Simulation summary

At the rigid-ion Morse (force field) level, Mg2SiO4 in P-3m1 (-1.5% strain applied along the [1-100] axis) shows a V/N of 11 Å3/atom. Experiment gives unstrained Mg2SiO4 (Pnma) a volume of 10.37 Å³/atom (diffraction).
At the optB88-vdW level, the iron iridium nitride Fe3IrN in Pm-3m shows a calculated VBM–CBM gap of 0.0 eV.
At the DFT-r2SCAN level, the Fe-In-Sn-Pb compound Fe6In2SnPb3 in Imm2 (remark: not the ground state) shows a mean density of states in a window of roughly ±0.4 eV centred on EF of 0.551 states/eV per atom, a spin polarization ratio near the Fermi energy of -28.20 % and a maximum site-projected spin moment of 2.737 μB.
At the SCAN+rVV10 level, the Cr-Fe-Ni compound CrFe2Ni5 in I4/mmm shows a mean density of states in a window of roughly ±0.2 eV centred on EF of 0.855 states/eV per atom, a spin polarization ratio near the Fermi energy of -0.55 % and a maximum site-projected spin moment of 2.862 μB.